Calculated properties

With EAM (force field), we obtain for TiCoCu in I4mm (pressurized to 5 GPa) (remark: doubtful: it relaxed to a cell whose proportions differ from the given one's by over 8%) a volume of 12.9 Å³/atom.
Calculations on Mg4La4BiSb3O2 in Amm2 with DFT (PBEsol) yield a volume of 23.1 Å³/atom.
With r2SCAN meta-GGA, we obtain for Ba6NiMn in P-31c (remark: not the ground state) a volume of 51.3 Å³/atom.
With r2SCAN meta-GGA, we obtain for W3Pt in Pm-3n a volume of 15.7 Å³/atom.
With DFT (PBEsol), we obtain for HfMn2Ni9 in P4/mmm a volume of 11.4 Å³/atom.
With r2SCAN meta-GGA, we obtain for Mn2RuSn in F-43m (parallel (FM) spin order) a volume of 15.7 Å³/atom.
With r2SCAN meta-GGA, we obtain for Zr3TiN in Pm-3m a volume of 18.2 Å³/atom.
With PET-OMat-S (machine-learned potential), we obtain for NiAlAsSe in R3m a volume of 21.0 Å³/atom.
Calculations on Zn3STe2 in C222 (-1.5% biaxial strain parallel to (001)) with Stillinger-Weber (force field) (remark: doubtful: it relaxed to a cell whose proportions differ from the given one's by over 8%) yield a volume of 23.7 Å³/atom.
With EAM (force field), we obtain for AuNi4 in Immm a volume of 12.2 Å³/atom.
Calculations on TiNi6P in P4/mmm with MACE-MPA-0 (machine-learned potential) yield a volume of 11.2 Å³/atom.
As measured, unstrained CuInSe2 (I-42d) has a volume of 24.26 Å³/atom (diffraction). With DFT (PBEsol), we obtain for CuInSe2 in R-3m (+3% biaxial strain parallel to (0001)) a volume of 20.2 Å³/atom.
With WC, we obtain for Al5InP2As4 in P3m1 a volume of 22.9 Å³/atom.
Calculations on Cu4Ge2TeSSe4 in Cm (-1% biaxial strain parallel to (010)) with PET-OMat-S (machine-learned potential) yield a volume of 22.2 Å³/atom.
In the lab, HfGeO4 (I41/a) shows a volume of 10.34 Å³/atom (diffraction). Calculations on HfGeO4 in C2/m with SevenNet-0+D3(BJ) (machine-learned potential) yield a volume of 12.9 Å³/atom.
Calculations on Mg3Al2O6 in R3m with SevenNet-l3i5 (machine-learned potential) yield a volume of 10.8 Å³/atom.
With DFT (PBEsol), we obtain for Sr2PtPdPb4 in Amm2 a volume of 26.0 Å³/atom.
With DFT (PBEsol), we obtain for CoAgInBi in Pmn21 (uniaxially strained by -2.25% along [100]) a volume of 19.8 Å³/atom.
Experimentally, P2O3 (P21/m) has a volume of 16.60 Å³/atom (diffraction). Calculations on P2O3 in Cmc21 with DFT (PBEsol) yield a volume of 15.7 Å³/atom.
Calculations on HfPt2S2Se4 in P3m1 (-1.6% biaxial strain in the (0001) plane) with r2SCAN+D3(BJ) yield a volume of 21.6 Å³/atom.
With DFT (PBEsol), we obtain for Na2PtC6N6 in P-31m (+1% biaxial strain parallel to (0001)) a volume of 17.3 Å³/atom.
With DFT (PBEsol), we obtain for SnPtO4 in Cmmm (-0.75% biaxial strain in the (100) plane) a volume of 11.3 Å³/atom.
Measurements on unstrained La6UO12 (R-3) find a volume of 16.62 Å³/atom (diffraction). Calculations on La6UO12 in R-3 (+0.5% biaxial strain in the (0001) plane) with r2SCAN meta-GGA yield a volume of 16.8 Å³/atom.
With r2SCAN meta-GGA, we obtain for ZnTiF6 in P-31c a volume of 12.3 Å³/atom.